Crystal & Symmetry & Case & Method & Remark & Compression modulus [GPa] & measured \\
\hline
GaAuSeTe & #123 & - & MACE-MPA-0 (machine-learned potential) & - & 66 & - \\
LaBi3 & Pm-3m & - & DFT (PBEsol) & - & 59 & - \\
indium gallium selenide In3GaSe4 & #156 & - & MACE-MPA-0+D3(BJ) (machine-learned potential) & - & 31 & - \\
indium gallium aluminum antimonide InGaAlSb3 & #156 & - & r2SCAN meta-GGA & - & 51 & - \\
cubic CsCdCl3 & Pm-3m & - & DFT (PBEsol) & - & 36 & - \\
hexagonal diamond Sn & P63/mmc & - & DFT (PBEsol) & - & 42 & Sn (beta-Sn, body-centred tetragonal, I41/amd): bulk modulus = 54.7 GPa (300 K, room-temperature compression) \\
scandium indium nitride ScInN2 & #12 & - & PET-MAD-S 1.6 (machine-learned potential) & - & 194 & - \\
ScInAlN3 & P3m1 & - & DFT (PBEsol) & - & 213 & - \\
NiPdGeSi & Pm & - & MACE-MPA-0 (machine-learned potential) & - & 137 & - \\
orthorhombic silicon disulfide & - & - & PBE+D3(BJ) & - & 17 & - \\
yttrium aluminum indium nitride YAl2InN4 & #10 & - & r2SCAN meta-GGA & - & 211 & - \\
zirconium niobium molybdenum carbide ZrNb3Mo2C3 & #156 & - & PET-OMat-S (machine-learned potential) & - & 202 & - \\
yttrium indium gallium oxide YInGa2O6 & #146 & - & MACE-MPA-0 (machine-learned potential) & - & 138 & - \\
4H diamond (C) & P63/mmc & - & SCC-DFTB (tight binding) & - & 531 & C (diamond, Fd-3m): bulk modulus = 442 GPa (ultrasonic measurement) \\
titanium aluminum oxide TiAlO3 & #161 & - & MACE-MPA-0 (machine-learned potential) & - & 197 & - \\
cadmium zinc sulfide CdZn2S3 & #156 & - & DFT-LDA & - & 77 & - \\
CsNaO8I2 & R-3m & - & SevenNet-l3i5+D3(BJ) (machine-learned potential) & - & 15 & - \\
hafnium zirconium nitride Hf3ZrN4 & #65 & - & DFT (PBE) & - & 264 & - \\
GaAs (gallium(III) arsenide) & #186 & with the lattice vectors of InAs & r2SCAN meta-GGA & - & 22 & unstrained GaAs (F-43m): bulk modulus = 75.5 GPa (300 K, adiabatic) \\
Sr2CaRu3O9 & P4/mmm & - & SevenNet-l3i5 (machine-learned potential) & - & 152 & - \\
AlInNSb & #156 & - & PET-OMat-S (machine-learned potential) & - & 65 & - \\
InGaSb2 & P3m1 & - & DFT (PBEsol) & - & 46 & - \\
tantalum niobium carbide Ta2NbC3 & #15 & - & PET-OMat-S (machine-learned potential) & - & 306 & - \\
Ni4GeSi3 & #146 & - & DFT (PBE) & - & 161 & - \\
magnesium cadmium zinc sulfide Mg2CdZnS4 & #6 & - & DFT (PBE) & - & 57 & - \\
rock-salt scandium monosulfide & #225 & - & DFT-LDA & - & 124 & - \\
yttrium scandium indium nitride YSc2InN4 & #119 & - & DFT (PBEsol) & - & 188 & - \\
Pb5SnS3Se3 & Cm & - & PET-MAD-S 1.6 (machine-learned potential) & - & 50 & - \\
Co-Pt-Ni compound Co2PtNi2 & #166 & - & EAM (force field) & - & 176 & - \\
ruthenium vanadium oxide RuV3O8 & #47 & - & PET-OMat-S (machine-learned potential) & doubtful: it relaxed to a cell whose proportions differ from the given one's by over 8% & 227 & - \\
Cu & Fm-3m & - & r2SCAN meta-GGA & - & 164 & bulk modulus = 140 GPa (fcc) \\
W3GeSi5 & #8 & - & SevenNet-l3i5 (machine-learned potential) & - & 219 & - \\